Simulation summary

Calculations on GeTi$_{2}$O$_{6}$ [C2] with PBE yield a formation enthalpy of -2.56 eV/atom.
With LDA, we obtain for ordered HfS$_{1.5}$Se$_{0.5}$ [P3m1] (at 2 GPa) (remark: doubtful: the gap is so narrow that the bands may be inverted) a directionally averaged hole effective mass (harmonic mean) of 0.269 m_0.
Calculations on CuScF$_{2}$Cl$_{2}$ [P4mm] with LDA yield a volume of 15.0 Å^3/atom.
With PBE, we obtain for ZnSnO$_{3}$ [R3c] a unit cell dimension a of 5.350 angstrom, a unit-cell parameter c of 14.22 angstrom, a ρ of 6.558 g/cm^3, a mean nearest-neighbour (NN) spacing of 2.034 angstrom, a shortest Zn–X distance (X in the first shell) of 2.023 angstrom and a maximum first-shell bond length around zinc of 2.023 angstrom. Experiment gives it a = 5.262, c = 14.003 Å (powder).
With HSE06@PBE, we obtain for a sheet of BiSbS3 (+0.75% uniaxial strain in its plane, at right angles to a shortest lattice vector) (remark: doubtful) an ionisation energy of 6.35 eV.
Calculations on Bi$_{2}$Al$_{4}$O$_{9}$ [Pbam] (-1% biaxial strain in the (001) plane) with PBEsol yield an E$_{strain}$ of 2.015 meV per atom and a mean in-plane stress (negative in compression) of -2.434 GPa.
With PBE+D3(BJ), we obtain for Br$_{2}$Cl$_{3}$F$_{3}$ [Cm] (-2.4% uniaxial strain along [010]) a volume of 21.5 Å^3/atom.
Calculations on ordered Hf$_{0.25}$Zr$_{0.25}$Ti$_{0.5}$N [Pmmm] (+1.6% biaxial strain in the (010) plane) with SCAN yield a density of states N(E) averaged over approximately E$_{F}$ ± 0.2 eV of 0.416 states/eV per atom.